* AgAu3Cu2Sn2 (space group Pm), Vac_Sn^0 center (8-fold site), 32-atom cell: r²SCAN DOS near E_F (about ±0.4 eV) 0.323 states/eV per atom
* In7GaSe5S3 (space group Pm): BEEF-vdW theoretical E_gap 0.69 eV
* BeZnS2 (space group Cm), (11-20) surface, 7.2 Å film: MS1 electron affinity 2.73 eV
* NiB4O7 (space group Cmcm), Ge substituting for B (site 2 of 2), 12.5% Ge: PBE0-1/3 M_tot per cell 3 μB, largest single-site spin moment (m_max) 1.802 μB
* chalcopyrite ZnSiP2, Pb_Si center, 1 in 8: r²SCAN substitutional energy 1.72 eV
* In7Te10 (space group R32), Ni_Te center (site 5 of 5), 1 in 20: M08-SO theoretical largest eigenvalue gap in the neighborhood of the Fermi level 3.151 eV, theoretical energy gap between occupied and unoccupied states 3.151 eV
* V6WGe (space group Pm-3), neutral W-on-V antisite, 32-atom cell, from the pure elements: HSE06 (remark: doubtful: it includes the strain energy of another functional's geometry) formation enthalpy 0.35 eV
* rutile MoO2: r²SCAN cell volume per atom 11.5 Å3/atom [measured: volume = 11.02 Å³/atom (diffraction)]
* Ge7SiC4 (space group P3m1), Si_Ge^0 center (site 5 of 7), 36-atom cell, from the pure elements: rev-vdW-DF2 (remark: doubtful: it includes the strain energy of another functional's geometry) formation enthalpy -0.64 eV
* ScRuGa5 (space group P4/mmm), neutral O interstitial, 28-atom cell, from the pure elements: HSE06 (remark: doubtful: it includes the strain energy of another functional's geometry) formation enthalpy -2.16 eV
* LaAu9Bi2 (space group C2/m), Si_Bi center, 1 in 6: r²SCAN mean dopant-site bond length (CN = 15) 3.395 Å, relative change in volume per atom 1.383 %
* Rh2PdCu9 (space group P4/mmm), Ni substituting for Cu (site 3 of 4), 1 in 36: r²SCAN DOS near E_F (about ±0.4 eV) 0.719 states/eV per atom
* CaAu2Al(11-20) surface (space group R-3m), 4.5 Å film: r²SCAN (remark: doubtful) DOS near E_F (about ±0.2 eV) 0.315 states/eV per atom
* SnPb5O8 (space group P-1): rev-vdW-DF2 energy relative to the composition-weighted average of Sn3O4 and Pb3O4 in their P21/c forms -92.39 meV per atom
* Ti2Sn2SSe7 (space group Cm), sheet, 2 layers: r2SCAN+D3(BJ) cleavage energy E_cl 0.36 J/m²
* Y2PtAl (space group P4/mmm): r²SCAN unit cell dimension a 3.578 Å, length of lattice vector c 6.963 Å, ρ 7.449 g/cm^3, average nearest-neighbor distance ⟨d_NN⟩ 3.044 Å, minimum nearest-neighbour distance 3.016 Å
* Ba2TiSnO6 (space group Fm-3m), P substituting for O, 1 in 24: GGA-PBEsol M_tot per cell 1 μB, largest single-site spin moment (m_max) 0.386 μB
* PbSbO2I(110) surface (space group P2_1/m), 11.0 Å film: HSE06 theoretical E_gap 3.23 eV [measured: bulk PbSbO2I (alloy, I4/mmm): band gap = 2.48 eV (UV/Vis diffuse reflectance)]
* Sr2PdCuAs4, film, in (110) orientation,, about 8 Å thick (on the ordered crystal's own axes), with Ni for the outermost Pd: BEEF-vdW workfunction 3.91 eV
* ScTiP (space group P4/nmm), Ti_P^0 center, 48-atom cell: HSE06 DOS near E_F (about ±0.4 eV) 0.619 states/eV per atom
* YScIrNi (space group F-43m): MACE-MPA-0 (machine-learned potential) shear modulus (VRH average) 38.80 GPa, aggregate Young's modulus Y (VRH) 104.7 GPa, elastic tensor component C11 172.2 GPa, elastic tensor component C12 86.94 GPa, elastic tensor component C44 36.44 GPa, Poisson's ratio (Voigt–Reuss–Hill average) 0.349
* Pt7Cu (space group Fm-3m), Ag_Cu center, 1 in 4: HSE06 (remark: doubtful: it includes the strain energy of another functional's geometry) substitutional energy 0.68 eV
* AgSnSb (space group P3m1): HISS DOS near E_F (about ±0.4 eV) 0.344 states/eV per atom
* Ba2UCuO6 (space group I4/m), (100) surface, 8.5 Å film: HISS (remark: doubtful) theoretical E_gap 0.00 eV
* Hf3Ta2S3Se7 (space group P3m1), Cl substituting for Se (site 4 of 7), 1 in 21: TASK DOS near E_F (about ±0.4 eV) 0.326 states/eV per atom
* InGeI3 (space group Cmcm), Vac_I^0 center (site 2 of 2), 30-atom cell, from the pure elements: PET-OMat-S (machine-learned potential) formation enthalpy 1.72 eV
* Pb7S3Se4 (space group C2/m), (110) surface, 8.3 Å film: TM ionization potential (IP) 4.79 eV
* Ca6Mg2N (space group Fm-3m), Ca_i^0 center, 36-atom cell: GGA-PBEsol DOS near E_F (about ±0.4 eV) 0.812 states/eV per atom
* α-cristobalite GeO2(100) surface, 10.0 Å film: r2SCAN+rVV10 ionization potential (IP) 8.71 eV
* Ag6InGa8 (space group R-3), Ag_Ga^0 center (9-fold site), 30-atom cell, from the pure elements: r2SCAN+rVV10 (remark: doubtful: it includes the strain energy of another functional's geometry) formation enthalpy 0.02 eV
* In2PSb, film, in (110) orientation,, about 9 Å thick, with As for the outermost P: PBEsol+D3 ionization potential (IP) 4.70 eV
* TiPt2S5Se (space group P3m1), I_Se center, 1 in 4: LDA (remark: doubtful: it includes the strain energy of another functional's geometry) substitutional energy -0.24 eV